PET-OMat-S (machine-learned potential) predicts that YSc₃AlN₅ (Cm) has a formation energy of -1.68 eV/atom.
AM05 predicts that the (010) facet of HfTiN (Cmmm) (14.9 Å thick film) has an average DOS within approximately ±0.2 eV of the Fermi level of 0.758 states/eV per atom.
rev-vdW-DF2 predicts that a neutral W vacancy (next to 5 S and 1 Se) in W3S4Se2 (Cm) (27-atom cell) has a mean radial displacement of the defect's first coordination shell (positive outward) of -0.002 angstrom and a maximum host-atom displacement Δr_max of 0.178 angstrom.
PET-OMat-S (machine-learned potential) gives AgSb₃ (Pm3̄m) (remark: doubtful: the cell and its end members may not have kept one structure) a mixing energy relative to Ag and Sb in the Fm3̄m structure of 48.36 meV per atom.
DFT-PBE predicts that Ge2TeS (P4/mmm) (remark: doubtful: the cell and its end members may not have kept one structure) has a ΔE_mix vs. Fm3̄m GeS and Fm3̄m GeTe of 102.4 meV per atom.
rVV10 predicts that a two-dimensional (2D) nanosheet of lead(II) oxide (PbO) (P4/nmm) (4-layer stack) has a cleavage energy Ecl of 0.46 J/m^2.
DFT-PBEsol gives a substitutional Bi impurity at the Ge site in GeSi₂C₂Sn (I4̄m2) (1/5 substitution) a substitution energy of 2.20 eV.
DFT (LDA) gives the (110) surface of ScInN2 (P4/mmm) (4.6 Å film) (remark: doubtful: it includes the strain energy of another functional's geometry) an E_surf of 1.18 J/m^2.
PET-OMAD-S (machine-learned potential) gives PtPdSe₄ (P2₁/c) a formation energy of -0.27 eV/atom.
PBE+D4 predicts that MgCd2Zn2HgO6 (Cm) (remark: doubtful: it includes the strain energy of another functional's geometry) has a ΔE_mix vs. Cm MgCd₂Zn₃O₆ and Cm MgCd₂Hg₃O₆ of 1.675 meV per atom.
PET-MAD-S 1.6+D3(BJ) (machine-learned potential) gives a two-dimensional (2D) nanosheet of HfSSe (P3m1) (1 monolayer) a cleavage energy Ecl of 0.34 J/m^2.
PET-OMat-S (machine-learned potential) gives Cd4Te3S (Pm-3m) a G_Hill of 23.06 GPa, a Young's modulus (Voigt–Reuss–Hill average) of 59.82 GPa, a highest zone-center phonon frequency of the computed cell of 128.6 1/cm, a VRH Poisson's ratio of 0.297, a longitudinal sound velocity vl (polycrystalline) of 3.467 km/s and a transverse sound velocity vt of the polycrystalline aggregate of 1.864 km/s.
Experiment gives PbI2 (P3m1) a volume of 41.84 Å³/atom (diffraction). PET-OMat-S+D3(BJ) (machine-learned potential) gives 6H-lead iodide a cell volume per atom of 41.9 Å³ per atom.
DFT (LDA) gives a thin (110)-oriented layer of gallium arsenide (GaAs) (about 8 Å thick, with nitrogen in place of the outermost arsenic) a conduction band minimum below the vacuum level of 5.21 eV.
DFT-PBEsol gives a neutral V vacancy in VFe2Sn (Fm-3m) (32-atom cell) (remark: not the ground state) a mean radial displacement of the defect's first coordination shell (positive outward) of 0.109 angstrom and a maximum host-atom displacement Δr_max of 0.109 angstrom.
hybrid DFT (HSE06) gives the (100) surface of RuAl2 (I4/mmm) (6.3 Å film) an electron work function of 4.21 eV.
DFT-PBEsol predicts that In substituting for Sn in SnSi2Ge3 (P3m1) (1 in 4) has a cell length a of 4.017 angstrom, a c lattice constant of 10.06 angstrom, a mean distance between the dopant and its 4 nearest neighbours of 2.568 angstrom and a change in cell volume per atom of -0.522 %.
PBE0 predicts that HfGeTi2O8 (I-4m2) has a theoretical bandgap of 4.01 eV.
DFT (LDA) predicts that the (112̄0) facet of CrPtTe₂ (P3̄m1) (8.3 Å thick film) has an electron work function of 4.83 eV.
PBE+D3 predicts that Cs₂SnGeBr₆ (P4/mmm) (remark: doubtful: the gap is so narrow that the bands may be inverted) has a hole eff. mass (directional harmonic avg.) of 0.043 m_e.
DFT-PBEsol gives the (100) facet of tetrapalladium sulfide (Pd₄S) (P4̄2₁c) (5.1 Å thick film) an electron work function of 5.14 eV.
MACE-MPA-0 (machine-learned potential) gives a neutral O vacancy in Sc2O2S (P63/mmc) (30-atom cell, from the pure elements) a formation energy of 5.80 eV.
MS2 predicts that the (001) surface of diamond-cubic Ge (Fd-3m) (5.7 Å film, hydrogen-capped) has a conduction band minimum below the vacuum level of 3.08 eV.
PBE+D4 predicts that a neutral N vacancy in rock-salt InN (Fm-3m) (32-atom cell, In-rich) (remark: doubtful: it includes the strain energy of another functional's geometry) has a formation energy of 1.59 eV.
DFT (r2SCAN) predicts that the (111) facet of L12 PtNi₃ (10.6 Å thick film) has a spin polarisation near the Fermi level of -74.67 % and a maximum spin magnetic moment on a single atom of 1.014 μ_B.
DFT-PBEsol gives WNbSi₄ (I4₁/amd) a theoretical bandgap of 0.00 eV.
DFT-PBE gives the (010) facet of YScN₂ (C2/m) (6.7 Å thick film) a mean distance to the closest neighbouring atom of 2.131 angstrom, a slab thickness d between the centres of the outermost atoms of 5.058 angstrom and a closest atom–atom distance of 2.056 angstrom.
PET-OMat-S (machine-learned potential) gives GeSi₇ (C2/m) a formation energy of 0.01 eV/atom.
revPBE predicts that La2FeCoSi2 (P-4m2) has an average DOS within approximately ±0.4 eV of the Fermi level of 0.667 states/eV per atom.
DFT-PBE predicts that a two-dimensional (2D) nanosheet of silicon phosphide (SiP) has a conduction band minimum below the vacuum level of 3.93 eV.
DFT-PBE predicts that a sheet of HfSeTe (P-3m1) (2 layers) has a theoretical bandgap of 0.00 eV.
r²SCAN+D4+SOC gives Zn₆P₃Br₂Cl (P31m) a cell volume per atom of 23.1 Å³ per atom.